| Formula | Space group | Theory | Remark | Formation energy [eV/atom] | measured |
|---|---|---|---|---|---|
| MoTe4Zr | Pmn21 | r²SCAN+rVV10 | doubtful: it includes the strain energy of another functional's geometry | -0.49 | - |
| Cu3Au-type Ni3Pt | - | SevenNet-l3i5 (machine-learned potential) | - | -0.09 | - |
| SrAl2SnO6 | I-42m | MACE-MPA-0+D3(BJ) (machine-learned potential) | - | -2.67 | - |
| Au2BiO4Sc | P-3m1 | vdW-DF-cx | doubtful: it includes the strain energy of another functional's geometry | -1.52 | - |
| KCrVO4 | Pmmn | PBE+U | - | -2.39 | - |
| RuPd2NiSi4 | Pm | LDA | - | -0.64 | - |
| AgK5S3 | P-62m | MACE-MPA-0 (machine-learned potential) | - | -0.82 | - |
| ordered Hf0.5Zr0.5O2 | P21/c | GGA-PBEsol | - | -3.48 | - |
| CaO9Pb3Sr2 | Cmmm | GGA-PBEsol | doubtful: it includes the strain energy of another functional's geometry | -1.65 | - |
| ordered PbSe0.5Te0.5 | Pmc21 | GGA-PBE | doubtful: it includes the strain energy of another functional's geometry | -0.41 | - |
| BiPbSbTe4 | I-4m2 | revPBE | doubtful: it includes the strain energy of another functional's geometry | -0.12 | - |
| Cu2NiSn | F-43m | GGA-PBEsol | doubtful: it includes the strain energy of another functional's geometry | -0.07 | Cu2NiSn (alloy, Fm-3m): formation enthalpy -56.39 kJ/mol (298 K, tin solution drop calorimetry) |
| AsGa2In2Sb3 | Pmm2 | GGA-PBEsol | - | -0.10 | - |
| BeHg2S2Se | I-4m2 | PBE+D3(BJ) | - | -0.42 | - |
| HfS3SeSn | P3m1 | vdW-DF2 | doubtful: it includes the strain energy of another functional's geometry | -0.99 | - |
| Fe2ScTa | Fm-3m | PW91 | doubtful: it includes the strain energy of another functional's geometry | -0.22 | - |